Task: estimate the r²SCAN result for Ti$_{3}$MoRh [Cmcm, no. 63] (remark: metallic, and in good metals electrons carry most of the heat).
Answer: bulk over shear modulus 1.87, longitudinal sound speed 5.71 km/s, transverse sound speed 3.19 km/s, mean sound speed 3.55 km/s, Debye temperature 424 K and minimum lattice thermal conductivity 1.1 W/(m K)

Q: What does r²SCAN give for V6Zn [R-3] (remark: metallic, and in good metals electrons carry most of the heat)?
A: The bulk over shear modulus is 2.45, the longitudinal sound speed is 5.74 km/s, the transverse sound speed is 2.95 km/s, the mean sound speed is 3.30 km/s, the Debye temperature is 413 K and the minimum lattice thermal conductivity is 1.1 W/(m K).

Q: What does r²SCAN give for LaMoO$_{4}$F (lanthanum fluoride molybdate) [C2/m, no. 12]?
A: The bulk over shear modulus is 3.84, the longitudinal sound speed is 4.59 km/s, the transverse sound speed is 2.02 km/s, the mean sound speed is 2.28 km/s, the Debye temperature is 256 K and the minimum lattice thermal conductivity is 0.68 W/(m K).

Task: estimate the r²SCAN result for Eu$_{2}$H$_{3}$Br [P$\bar{3}$m1, no. 164].
Answer: bulk over shear modulus 1.57, longitudinal sound speed 3.48 km/s, transverse sound speed 2.04 km/s, mean sound speed 2.26 km/s, Debye temperature 263 K and minimum lattice thermal conductivity 0.64 W/(m K)

Task: estimate the r²SCAN result for tetragonal magnesium fluoride.
Answer: bulk over shear modulus 1.90, longitudinal sound speed 7.49 km/s, transverse sound speed 4.16 km/s, mean sound speed 4.64 km/s, Debye temperature 624 K and minimum lattice thermal conductivity 1.8 W/(m K)
As measured, MgF2 (P42/mnm) has a longitudinal speed of sound of 7.41 km/s (rutile, polycrystal, 298 K, ultrasonic pulse), a transverse speed of sound of 4.14 km/s (rutile, polycrystal) and a Debye temperature of 626 K (single crystal, 173 K, from elastic constants).

Q: What does r²SCAN give for Mg$_{8}$RhZn$_{2}$ [C2/m, no. 12] (remark: metallic, and in good metals electrons carry most of the heat)?
A: The bulk over shear modulus is 1.84, the longitudinal sound speed is 5.11 km/s, the transverse sound speed is 2.87 km/s, the mean sound speed is 3.19 km/s, the Debye temperature is 355 K and the minimum lattice thermal conductivity is 0.84 W/(m K).

Task: estimate the r²SCAN result for YMnNiGe$_{2}$ [I$\bar{4}$m2, no. 119] (remark: metallic, and in good metals electrons carry most of the heat).
Answer: bulk over shear modulus 1.96, longitudinal sound speed 5.23 km/s, transverse sound speed 2.88 km/s, mean sound speed 3.21 km/s, Debye temperature 373 K and minimum lattice thermal conductivity 0.93 W/(m K)

Task: estimate the r²SCAN result for Ba$_{2}$AgBiO$_{6}$ [C2/m, no. 12].
Answer: bulk over shear modulus 2.92, longitudinal sound speed 3.96 km/s, transverse sound speed 1.92 km/s, mean sound speed 2.16 km/s, Debye temperature 256 K and minimum lattice thermal conductivity 0.69 W/(m K)

Task: estimate the r²SCAN result for eta-carbide-type Ti$_{4}$Ni$_{2}$O (remark: metallic, and in good metals electrons carry most of the heat).
Answer: bulk over shear modulus 1.71, longitudinal sound speed 7.11 km/s, transverse sound speed 4.07 km/s, mean sound speed 4.52 km/s, Debye temperature 575 K and minimum lattice thermal conductivity 1.5 W/(m K)

Task: estimate the r²SCAN result for CaMg2AsP [P3m1].
Answer: bulk over shear modulus 1.35, longitudinal sound speed 6.32 km/s, transverse sound speed 3.86 km/s, mean sound speed 4.26 km/s, Debye temperature 450 K and minimum lattice thermal conductivity 0.98 W/(m K)

Q: What does r²SCAN give for La$_{3}$Ge$_{2}$Si$_{2}$ [C2/m, no. 12] (remark: metallic, and in good metals electrons carry most of the heat)?
A: The bulk over shear modulus is 1.61, the longitudinal sound speed is 4.70 km/s, the transverse sound speed is 2.74 km/s, the mean sound speed is 3.03 km/s, the Debye temperature is 309 K and the minimum lattice thermal conductivity is 0.66 W/(m K).

Task: estimate the r²SCAN result for Mg$_{4}$Rh$_{5}$Ga [P4/mmm, no. 123] (remark: metallic, and in good metals electrons carry most of the heat).
Answer: bulk over shear modulus 1.90, longitudinal sound speed 5.54 km/s, transverse sound speed 3.08 km/s, mean sound speed 3.43 km/s, Debye temperature 419 K and minimum lattice thermal conductivity 1.1 W/(m K)

Task: estimate the r²SCAN result for PdCuAg [Cmcm, no. 63] (remark: metallic, and in good metals electrons carry most of the heat).
Answer: bulk over shear modulus 3.29, longitudinal sound speed 4.36 km/s, transverse sound speed 2.03 km/s, mean sound speed 2.28 km/s, Debye temperature 278 K and minimum lattice thermal conductivity 0.78 W/(m K)

Task: estimate the r²SCAN result for Sr6Cu3N5 [P42mc].
Answer: bulk over shear modulus 2.22, longitudinal sound speed 4.74 km/s, transverse sound speed 2.51 km/s, mean sound speed 2.81 km/s, Debye temperature 310 K and minimum lattice thermal conductivity 0.75 W/(m K)

Q: What does r²SCAN give for YS$_{2}$ (yttrium disulfide) [C2/m, no. 12]?
A: The bulk over shear modulus is 2.31, the longitudinal sound speed is 5.70 km/s, the transverse sound speed is 2.99 km/s, the mean sound speed is 3.34 km/s, the Debye temperature is 350 K and the minimum lattice thermal conductivity is 0.80 W/(m K).

Task: estimate the r²SCAN result for Pd2AuGa [P4/mmm] (remark: metallic, and in good metals electrons carry most of the heat).
Answer: bulk over shear modulus 2.78, longitudinal sound speed 4.37 km/s, transverse sound speed 2.15 km/s, mean sound speed 2.42 km/s, Debye temperature 290 K and minimum lattice thermal conductivity 0.78 W/(m K)